First-principles data

compound, symmetry, case, functional, remark, result, measured
MgZrO3 (magnesium zirconium trioxide), Pnma, -, PBE, -, electron effective mass m* 1.07 m_0, -
ordered Cd0.8Zn0.2Se, I-4m2, "uniaxial [001] strain of +1.6%, laterally clamped", HSEsol, -, calculated Eg^dir 1.407 eV, -
Ni-Au-Cu-Sn compound Ni4AuCuSn2, R-3m, -, MACE-MPA-0 (machine-learned potential), -, minimum optical phonon frequency ω_min at the Γ point (imaginary modes negative) 67.72 cm⁻¹, -
Ruddlesden-Popper Sr2TiO4, I4/mmm, -, PET-MAD-S 1.6+D3(BJ) (machine-learned potential), -, cell volume per atom 13.5 Å³/atom, volume 13.58 Å³/atom (diffraction)
ordered Ga0.5Al0.5P, P3m1, -, r2SCAN, -, total (electronic + ionic) dielectric constant 10.4, -
Cu-Zr-Bi compound Cu2ZrBi2, P-3m1, -, PET-OMAD-S (machine-learned potential), without LO-TO splitting, ω_max(Γ) 204 cm⁻¹, -
iron copper iridium selenide FeCuIr4Se8, F-43m, +1% [001] uniaxial strain, HSE06, not the ground state, maximum site-projected spin moment 3.708 μB, -
Ti4Si3Ge, P2/m, -0.5% biaxial strain in the (001) plane, PBEsol, -, density of states within about 0.2 eV of the Fermi energy 0.542 states/eV per atom, -
sodium manganese vanadium oxide Na2Mn3VO8, R-3m, under 2 GPa, PBEsol, -, magnetization M 0.69 μB per atom, -
lead mercury telluride Pb2HgTe3, Immm, -, PBEsol, -, calculated electronic band gap 0.00 eV, -
HfCoSi, F-43m, -, LDA, -, density of states within about 0.2 eV of the Fermi energy 1.673 states/eV per atom; ⟨vF⟩ 1.633 10⁵ m/s; spin polarisation near the Fermi level -12.45 %; maximum site-projected spin moment 0.307 μB, -
strontium copper nitride SrCu2N2, P2/m, -0.75% (010) biaxial strain, PBEsol, -, cell volume per atom 13.5 Å³/atom, -
WRu, Fd-3m, -, r2SCAN, -, cell volume per atom 14.8 Å³/atom, -
alpha-diiron trioxide, R-3c, opposite spins on successive (10-10) layers, LDA, -, maximum site-projected spin moment 3.195 μB, "Fe2O3 (α, corundum, R-3c): ordered moment 5 μB (for Fe)"
NbReS2Te2, -, "sheet, in-plane εxx = εyy = +3.6%", PBE, doubtful, electron affinity χ 3.93 eV, -
Ag3CuSn4, P-3m1, -, PBEsol, -, minimum optical phonon frequency ω_min at the Γ point (imaginary modes negative) 54.52 cm⁻¹, -
magnesium cadmium zinc sulfide Mg2Cd4ZnS7, R-3m, +2% (0001) biaxial strain, r2SCAN, -, cell volume per atom 19.4 Å³/atom, -
Mo-Co-Al compound MoCo2Al, Fm-3m, -, LDA, -, density of states within about 0.2 eV of the Fermi energy 1.140 states/eV per atom; ⟨vF⟩ 2.089 10⁵ m/s; spin polarisation near the Fermi level -33.68 %; elastic stiffness c11 241.3 GPa; elastic stiffness c12 244.3 GPa; elastic stiffness c44 121.2 GPa, -
ordered InCl0.5Br0.5, P4/mmm, -, PBE, doubtful, electron effective mass m* 0.18 m_0, -
SnZn2SiO6, R3, -1.2% (0001) biaxial strain, PBE, -, electron effective mass m* 0.25 m_0, -
NbTa5IrPt, Pmm2, -, PBE, -, cell volume per atom 17.3 Å³/atom, -
CuPt-ordered GaAlAs2, R3m, -3% uniaxial strain along [0001], CHGNet 0.3.0 (machine-learned potential), -, minimum optical phonon frequency ω_min at the Γ point (imaginary modes negative) 50.27 cm⁻¹, -
MoS2, -, "sheet, +2.4% biaxial strain in its plane", MACE-MPA-0 (machine-learned potential), without LO-TO splitting, ω_max(Γ) 425 cm⁻¹, -
ScTaPd2Pb2, R3m, -, BLYP, -, hole conductivity effective mass (directional harmonic mean) 0.865 m_0, -